DFT results

Compound; Symmetry; Case; Theory; Remark; Result; experimental value
skutterudite LaOs4P12; -; -; DFT-PBEsol; -; volume per atom 15.5 Å³/atom; -
AgAuCuSn; P3m1, no. 156; -3% biaxial strain in the (0001) plane; DFT (LDA); -; calculated Eg 0.00 eV; -
FeO3Sb; R3m, no. 160; -0.75% uniaxial strain along [0001]; DFT-r2SCAN; -; "cell parameter a 5.638 Å; lattice constant c 7.067 Å; calculated density 5.777 g/cm3; avg. NN distance rNN 1.940 Å; shortest Fe nearest-neighbour distance 1.918 Å; distance from iron to the furthest atom in its first coordination sphere 1.918 Å"; -
ordered Ge0.5Si0.5C; R3m, no. 160; on the lattice of SnSiC2; DFT-PBE; -; calculated Eg 1.52 eV; -
Mo3ReS8; Pmm2, no. 25; -3% biaxial strain in the (010) plane; optB88-vdW; -; density of electronic states g(E) within roughly 0.4 eV on either side of the Fermi level 0.218 states/eV per atom; -
ordered Hf0.5Zr0.5O2; Pc, no. 7; -; MACE-MPA-0 (machine-learned potential); -; volume per atom 11.5 Å³/atom; -
ordered AlSe0.75S0.25; P3m1, no. 156; -; DFT (LDA); doubtful: it includes the strain energy of another functional's geometry; formation energy from the elements -0.78 eV per atom; -
LaNO2Ti; Pmma, no. 51; -; MACE-MPA-0+D3(BJ) (machine-learned potential); -; volume per atom 12.2 Å³/atom; -
Sr3LaCoO6; R-3c; -; PBE+U; -; formation energy from the elements -2.85 eV per atom; -
α-copper indium diselenide; -; -1.5% biaxial strain in the (001) plane; DFT-PBEsol; -; ε⊥ (normal to the (001) plane) 1.985 %; -
Pd3P2S8; P-3m1; -; PBE+D3(BJ); -; volume per atom 22.3 Å³/atom; volume = 22.54 Å³/atom (diffraction)
cassiterite (tin dioxide); -; -; DFT-HSE06; -; calculated minimum direct band gap 2.341 eV; band gap = 3.47 eV (298 K)
AgAuLi2Sn2; P-6m2, no. 187; -1% biaxial strain in the (0001) plane; DFT (LDA); -; "density of electronic states g(E) within roughly 0.2 eV on either side of the Fermi level 0.262 states/eV per atom; elastic strain energy 2.622 meV per atom; average in-plane stress (tensile positive) -2.296 GPa"; -
S4Se2VW2; -; two-dimensional structure; RPBE; -; "density of electronic states g(E) within roughly 0.2 eV on either side of the Fermi level 0.389 states/eV per atom; spin polarisation near the Fermi level 0.09 %; maximum atom-resolved spin moment 0.313 Bohr magnetons"; -
lead(II) oxide; Pmn2_1, no. 31; -1.6% biaxial strain in the (010) plane; DFT (LDA); doubtful; lowest zone-centre optic mode frequency (negative when imaginary) 54.19 1/cm; -
HfSi4W; F222, no. 22; -; PET-MAD-S 1.6 (machine-learned potential); -; "G_VRH 113.9 GPa; VRH-averaged elastic modulus E 275.1 GPa"; -
Ge4SSeTe2; -; two-dimensional structure, +3% biaxial strain in its plane; rev-vdW-DF2; -; electron band mass 0.26 m_e; -
spinel Cr2LiO4; -; -; DFT-PBEsol; doubtful: the average over energy may be far from the value at the Fermi level itself, and can even change the other way; density of electronic states g(E) within roughly 0.4 eV on either side of the Fermi level 0.519 states/eV per atom; -
wurtzite GaAs; P63mc; -; GFN1-xTB (tight binding); without LO-TO splitting; ω_max(Γ) 216 1/cm; GaAs (P63mc): highest zone-centre phonon = 267 cm⁻¹ (nanostructure, Raman scattering at room temperature)
cubic perovskite calcium titanate; -; at 4 GPa; GLLB-SC; -; calculated minimum direct band gap 4.459 eV; CaTiO3 (orthorhombic perovskite, Pnma) at ambient pressure: smallest direct gap = 3.5 eV (Gamma-Gamma, approximate)
AlBN2; R3m, no. 160; -2% biaxial strain in the (0001) plane; DFT-PBEsol; without LO-TO splitting; ω_max(Γ) 1029 1/cm; -
Sn4Se3S5; Cm; +2.25% biaxial strain in the (001) plane; PBE+D3(BJ); -; "cell parameter a 13.21 Å; cell parameter along the b axis 7.634 Å; lattice constant c 5.754 Å; calculated density 4.992 g/cm3; avg. NN distance rNN 2.645 Å; shortest Sn nearest-neighbour distance 2.616 Å"; -
Ga2InScSe6; P-3m1, no. 164; -; SevenNet-l3i5 (machine-learned potential); without LO-TO splitting; ω_max(Γ) 209 1/cm; -
CuSe2O5; C2/c; +0.75% biaxial strain in the (010) plane; r2SCAN+D3(BJ); not the ground state; magnetization M 0.12 Bohr magnetons per atom; -
MgPbSe2; P3m1, no. 156; -; PET-MAD-S 1.6 (machine-learned potential); without LO-TO splitting; ω_max(Γ) 273 1/cm; -
NiAs-type AuSn; -; +2% uniaxial strain along [1-100]; DFT-PBEsol; -; "density of electronic states g(E) within roughly 0.2 eV on either side of the Fermi level 0.333 states/eV per atom; ⟨vF⟩ 11.24 10⁵ m/s; elastic strain energy 0.938 meV per atom; uniaxial stress (tension positive) 0.737 GPa"; -
D022 TaAl3; I4/mmm; -; DFT-PBE; -; formation energy from the elements -0.33 eV per atom; formation enthalpy = -0.247 eV/atom (298 K, Knudsen effusion mass spectrometry)
LaO6RbSn2; I-42m, no. 121; -; DFT-PBEsol; -; formation energy from the elements -2.17 eV per atom; -
AgPd; P3m1, no. 156; +2.4% biaxial strain in the (11-20) plane, other dimensions held; EAM (force field); -; "elastic strain energy 14.59 meV per atom; average in-plane stress (tensile positive) 5.772 GPa"; -
Ge3Si; P-3m1; -; AM05; -; formation energy from the elements 0.02 eV per atom; -
Ge7Se5SnTe3; Pm, no. 6; -; rev-vdW-DF2; -; volume per atom 25.8 Å³/atom; -
ordered Hf0.25Ti0.75O2; Cm, no. 8; -2.25% biaxial strain in the (001) plane, other dimensions held; GFN1-xTB (tight binding); -; calculated Eg 1.91 eV; -